(10-10)-oriented AuNi<sub>2</sub>PtSc<sub>4</sub> surface (space group R-3m, no. 166), film thickness 5.3 Å by r2SCAN => mean distance to the nearest neighbour 2.587 Å, distance between the film's outermost nuclei 4.056 Å, shortest distance between two atoms 2.496 Å
In2Ga3PSb4 (space group R3m) by PBEsol => lowest optical phonon at the zone centre (negative if imaginary) 26.39 cm⁻¹
CoTeS2 (space group R-3m), neutral Co vacancy, 28-atom cell by HSE06 => density of states within about 0.4 eV of the Fermi level 0.242 states/eV per atom
Rh<sub>9</sub>Ti<sub>2</sub>Zn (space group P4/mmm, no. 123), neutral Rh<sub>Ti</sub> center, 48-atom supercell by r2SCAN => density of states within about 0.4 eV of the Fermi level 0.880 states/eV per atom
iron(III) fluoride (space group I4<sub>1</sub>/amd, no. 141), Pb<sub>Fe</sub> center, 1 of 8 replaced by r2SCAN => net spin moment of the cell 4 μB, largest spin moment on one atom 4.166 μB
tetragonal sodium thioantimonate (space group P-42<sub>1</sub>c, no. 114), neutral V<sub>Sb</sub> center, 32-atom supercell by PBEsol+SOC => net spin moment of the cell 2.998 μB, largest spin moment on one atom 0.379 μB, largest orbital moment on one atom, in size 0.002 μB
Zn2TaN3 (space group Cmc21) by SCAN+rVV10 => calculated band gap 2.70 eV [experiment: Zn2TaN3 (alloy, P63mc): band gap = 2.4 eV (film, UV-Vis absorption)]
Cr<sub>2</sub>GeMnSe<sub>6</sub> (space group R3, no. 146), neutral V<sub>Cr</sub> center (site 1 of 2), 30-atom supercell by LDA => density of states within about 0.4 eV of the Fermi level 0.418 states/eV per atom, spin polarisation near the Fermi level 42.38 %, net spin moment of the cell 22.93 μB, largest spin moment on one atom 3.924 μB
L12 Ni3Ge (space group Pm-3m), Pd substituting for Ge, 1 in 8 by r²SCAN+rVV10 => substitution energy 1.97 eV
GaBAs2 (space group I-42d), Be substituting for Ga, 1 in 16 by HSE06 => calculated widest gap near the Fermi level 1.477 eV, calculated gap between filled and empty levels 0.000 eV
Li2Cu2TiS4 (space group I-42m), (001) surface, 16.8 Å film by PBEsol => surface energy 0.45 J/m²
Pb3SSe2 (space group P21/m), (010) surface, 6.4 Å film by TASK => calculated band gap 1.47 eV